gaseous CHF2Cl⁻ (doublet, in loosely held pieces, anion of: chlorodifluoromethane) was studied in ωB97X-D3(BJ), where its stockholder (Hirshfeld) charge on C equals 0.02 e, its stockholder (Hirshfeld) charge on H equals 0.04 e, its Hirshfeld charge per F atom equals -0.12 e, its stockholder (Hirshfeld) charge on Cl equals -0.82 e, its spin population (Hirshfeld) of the carbon atom equals 0.71 and its spin population (Hirshfeld) of the hydrogen atom equals 0.05.

Within one-shot HSE06 on r2SCAN+rVV10 orbitals and geometries, a free-standing HfO2 slab (parent phase: monoclinic P21/c, orientation: (011), cation layers: 8) (with 1 × (O replaced by 2 F) on each face per 37 Å² cell) (remark: not checked against measurements) is found to have a surface energy (mean of both faces, relative to the crystal and free HF and H2O at 0 K) of 0.20 J/m^2, an E_form referenced to monoclinic P21/c bulk and free molecular HF and H2O at 0 K of 58.6 meV per cation, a formation energy of the F-substituted slab from the clean slab and HF with loss of H2O, per O replaced by 2 F (negative if favourable) of -3.287 eV and a Δ(E_vac − E_VBM) relative to the bare film (bulk VBM, mean of the two faces) of 1.94 eV.

an isolated pair of neutral Ne and Tl atoms (lowest electronic state found, head-on collision, by centre-of-mass energy) was studied in scalar-relativistic MP2 (remark: not checked against measurements), where its closest-approach distance at 300 eV equals 0.766 Å, its closest-approach distance at 1000 eV equals 0.538 Å and its closest-approach distance at 3000 eV equals 0.3665 Å.

an AlNi(501) slab [Pm-3m] (unreconstructed, vicinal to Al-ended (100), lowest-energy edge termination in PBEsol at midway chemical potentials, whose least coordinated atom is Al with 8 neighbours, with 0.5 fewer Al atoms per period than the crystal and its terraces would have) was studied in RPBE on rescaled PBEsol geometries (remark: not checked against measurements), where its E_vac − EF equals 4.03 eV. Experimentally, AlNi (CsCl structure (B2), Pm-3m) has a work function of 4.81 eV ((110) face, photoemission low-energy cutoff).

the attack of HF2⁻, accompanied by NH4⁺, that cleaves the Si–O bond of SiF3-OSiH3 (a molecular model of SiO2) in water (3 further explicit waters, etchant at 1 mol/L, its parts already together, associative path) was studied in PBE0-D3(BJ)/SMD//B3LYP-D4 (remark: this method missed its lab check), where its activation free energy at 25 °C (largest rise from the reactants or any earlier minimum) equals 29.1 kJ/mol and its log₁₀(k_TST/s⁻¹) per bond (25 °C, [preassociated etchant] = 1 M) equals 7.7.

MoO2Cl2 adsorbed on bare C54-TiSi2(001) (1.57 nm² cell) was studied in rev-vdW-DF2//r2SCAN+rVV10 (remark: not checked against measurements; the slab has a lower form), where its E_ads of the molecule (negative = bound) equals -5.18 eV.

the reaction CCC(C)O* → CCO* + C2* on Ru(10-11) was studied in harmonic transition-state theory on RPBE//rev-vdW-DF2, where its log10(kf/s⁻¹) at 200 °C equals 6.3, its log10(kf/s⁻¹) at 300 °C equals 7.5, its log10(kf/s⁻¹) at 400 °C equals 8.3 and its 300 °C reverse rate constant per site at unit coverages, log10(k/s⁻¹) equals 2.7.

Within HSE06-D3(BJ)//r2SCAN+rVV10 with a ωB97M-V cluster correction, the etch step (*Si)3Si(NH2) + HCl(g) → (*Si)2SiCl(NH2) + *SiH (HCl breaking the Si-Si back bond) on (111) surface of silicon with every outermost atom terminated by a single hydrogen atom (1.15 nm² cell) (remark: not checked against measurements) is found to have a pre-reaction adsorption energy (negative = favorable) of -0.26 eV and a product energy minus the sum of the isolated reactant energies of -0.05 eV.